We ran r2SCAN meta-GGA on TiHfPb2O6 (space group P4/mmm) (P4/mmm before relaxation) and found that its energy of formation is -2.68 eV per atom. We ran DFT (PBEsol) on chalcopyrite CdSiAs2 (space group I-42d) (remark: without LO-TO splitting) and found that its top optical phonon is 381 cm⁻¹. We ran MACE-MPA-0 (machine-learned potential) on Cu2AuTi (space group P4/mmm) (under biaxial strain of -3% in the (001) plane, other dimensions fixed) and found that its energy relative to the unstrained cell is 25.73 meV/atom and its mean in-plane stress, positive in tension is -10.27 GPa. When Mn2PBr (space group P3m1) is calculated with rVV10, the net moment is 0.05 μB per atom. When WMoS4 (space group P-6m2) (+0.8% equibiaxial strain in (0001)) is calculated with rev-vdW-DF2, the volume is 18.1 Å³ per atom. We ran DFT (PBEsol) on SnSiO4 (space group I-4) and found that its lattice constant a is 5.260 Å, its lattice constant c is 7.750 Å, its density is 3.265 g/cm³, its mean distance to the nearest neighbour is 1.686 Å, its shortest distance from O to its first shell of neighbours is 1.635 Å and its longest distance from O to its first shell of neighbours is 1.635 Å. When YCoS3 (space group Pm-3m) is calculated with WC+SOC (remark: doubtful), the largest spin moment on one atom is 0.223 μB. When wurtzite zinc telluride (space group P63mc) is calculated with HSE06@PBE, the calculated band gap is 1.94 eV. When ZnTe (P63mc) is measured, the band gap is 2.3 eV (nanostructure, micro-photoluminescence of single nanowires at room temperature). When RuK2Cl3Br3 (space group R3m) (+3% equibiaxial strain in (0001)) is calculated with DFT (PBEsol), the density of states within about 0.2 eV of the Fermi level is 0.658 states/eV per atom, the spin polarisation near the Fermi level is -99.96 % and the largest spin moment on one atom is 1.400 μB. We ran HSE06@PBE on SnSi2O6 (space group C222) (at 3 GPa) and found that its calculated band gap is 5.23 eV. When VTaF (space group Cm) (+1% equibiaxial strain in (001)) is calculated with RPBE, the density of states within about 0.2 eV of the Fermi level is 0.557 states/eV per atom and the mean Fermi velocity is 3.565 10⁵ m/s. When HfVN2 (space group Pmmm) (-2.25% biaxial strain in the (001) plane, other dimensions held) is calculated with SevenNet-0 (machine-learned potential), the energy relative to the unstrained cell is 22.74 meV/atom and the mean in-plane stress, positive in tension is -16.55 GPa.